{"formula": "PtSrSi", "sg": "P2₁3", "case": "(210)-oriented surface", "xc": "DFT-r2SCAN", "vacuum work function [eV]": 3.52}
{"formula": "PtTe₂", "sg": "P3̄m1", "case": "(0001)-oriented surface", "xc": "r²SCAN+rVV10", "vacuum work function [eV]": 4.50, "observed": "PtTe2 (1T, P-3m1): work function 4.65 eV (single crystal, (001) face, ultraviolet photoelectron spectroscopy)"}
{"formula": "TaRh", "sg": "P4/mmm", "case": "(100) surface", "xc": "DFT-r2SCAN", "vacuum work function [eV]": 4.14}
{"formula": "Cu₃KSb₂", "sg": "C2/m", "case": "(101)-oriented surface", "xc": "DFT-r2SCAN", "vacuum work function [eV]": 3.83}
{"formula": "Nb₃C₂", "sg": "C2/m", "case": "(101)-oriented surface", "xc": "DFT-r2SCAN", "vacuum work function [eV]": 3.77}
{"formula": "Co₂ZrB₂", "sg": "I4/mmm", "case": "(105)-oriented surface, NM calculation", "xc": "DFT-r2SCAN", "vacuum work function [eV]": 4.15}
{"formula": "Ni₂NdGe₂", "sg": "I4/mmm", "case": "(116)-oriented surface, NM calculation", "xc": "DFT-r2SCAN", "vacuum work function [eV]": 3.87}
{"formula": "AlPdSc₂", "sg": "Fm3̄m", "case": "(111)-oriented surface", "xc": "DFT-r2SCAN", "vacuum work function [eV]": 3.20}
{"formula": "NiDy₂Sb₄", "sg": "P4̄m2", "case": "(112)-oriented surface, NM calculation", "xc": "r²SCAN+rVV10", "vacuum work function [eV]": 4.33}
{"formula": "La3AgSn3", "sg": "Cmcm", "case": "(021) surface", "xc": "DFT-r2SCAN", "vacuum work function [eV]": 2.61}
{"formula": "ordered W₀.₁₂₅Mo₀.₈₇₅", "sg": "R3̄m", "case": "(123̄2)-oriented surface", "xc": "DFT-r2SCAN", "vacuum work function [eV]": 4.05}
{"formula": "La3Rh2", "sg": "R-3", "case": "(10-11) surface", "xc": "DFT-r2SCAN", "vacuum work function [eV]": 2.80}
{"formula": "ZnIr₃Sc₄", "sg": "I4/mmm", "case": "(112)-oriented surface", "xc": "DFT-r2SCAN", "vacuum work function [eV]": 3.50}
{"formula": "Ga₃Ti₂Zr₃", "sg": "P6₃/mcm", "case": "(101̄2)-oriented surface", "xc": "r²SCAN+rVV10", "vacuum work function [eV]": 4.15}
{"formula": "HfTe₃", "sg": "P2₁/m", "case": "(103̄)-oriented surface", "xc": "r²SCAN+rVV10", "vacuum work function [eV]": 4.93}
{"formula": "AlTi₄", "sg": "Imma", "case": "(105)-oriented surface", "xc": "DFT-PBEsol", "vacuum work function [eV]": 4.31}